According to DFT (r2SCAN), Ca3In2N4 in C2/c (remark: without LO-TO splitting) has a highest zone-center phonon of 628 cm-1. At the r2SCAN+rVV10 level, TlTaBr5Cl3 in P-1 (remark: without LO-TO splitting) shows a highest zone-center phonon of 362 cm-1. At the DFT (r2SCAN) level, TlBi3O4Br2 in Amm2 (remark: without LO-TO splitting) shows a highest zone-center phonon of 540 cm-1. According to DFT (r2SCAN), perovskite NdScO3 (remark: without LO-TO splitting) has a highest zone-center phonon of 669 cm-1. In the lab, it shows a highest zone-centre phonon of 667 cm⁻¹ (295 K, polarized Raman). At the r2SCAN+rVV10 level, SnO in Pmc21 (remark: without LO-TO splitting) shows a highest zone-center phonon of 558 cm-1. At the r2SCAN+rVV10 level, Cs2AlBS4 in C2 (remark: without LO-TO splitting) shows a highest zone-center phonon of 620 cm-1. At the DFT (r2SCAN) level, RbKWO4 in P3m1 (remark: without LO-TO splitting) shows a highest zone-center phonon of 955 cm-1. According to DFT (r2SCAN), NaTlBi2Se4 in R-3m (remark: without LO-TO splitting) has a highest zone-center phonon of 178 cm-1. According to r2SCAN+rVV10, TlIO3 in R3m (remark: without LO-TO splitting) has a highest zone-center phonon of 738 cm-1. According to r2SCAN+rVV10, KCuI2 in I4/mcm (remark: without LO-TO splitting) has a highest zone-center phonon of 157 cm-1. According to DFT (r2SCAN), BeGeO3 in Cc (remark: without LO-TO splitting) has a highest zone-center phonon of 1013 cm-1. At the DFT (r2SCAN) level, K2Ti2O5 in C2/m (remark: without LO-TO splitting) shows a highest zone-center phonon of 907 cm-1. At the r2SCAN+rVV10 level, CdC2O4 in P21/c (remark: without LO-TO splitting) shows a highest zone-center phonon of 1626 cm-1. According to r2SCAN+rVV10, Hg2W2TeSe3 in P3m1 (remark: without LO-TO splitting) has a highest zone-center phonon of 302 cm-1. According to DFT (r2SCAN), Li3AsSe4 in I-42m (remark: without LO-TO splitting) has a highest zone-center phonon of 375 cm-1. According to DFT (r2SCAN), KTa4O8F5 in C2221 (remark: without LO-TO splitting) has a highest zone-center phonon of 939 cm-1. At the hybrid DFT (HSE06) level, Sc(CN2)F in C2/c (remark: without LO-TO splitting) shows a highest zone-center phonon of 2090 cm-1. According to r2SCAN+rVV10, AuScGeTe3 in R3m (remark: without LO-TO splitting) has a highest zone-center phonon of 242 cm-1. At the r2SCAN+rVV10 level, phenakite-type Li2BeF4 (remark: without LO-TO splitting) shows a highest zone-center phonon of 882 cm-1. According to r2SCAN+rVV10, InMoO4 in C2/m (remark: without LO-TO splitting) has a highest zone-center phonon of 822 cm-1. According to r2SCAN+rVV10, HfNF in Pmmn (remark: without LO-TO splitting) has a highest zone-center phonon of 711 cm-1. According to DFT (r2SCAN), CsZnI3 in P-1 (remark: without LO-TO splitting) has a highest zone-center phonon of 204 cm-1. According to r2SCAN+rVV10, Li2BiCuCl6 in R3 (remark: without LO-TO splitting) has a highest zone-center phonon of 274 cm-1. At the r2SCAN+rVV10 level, BaGa2SiS6 in P1 (remark: without LO-TO splitting) shows a highest zone-center phonon of 541 cm-1.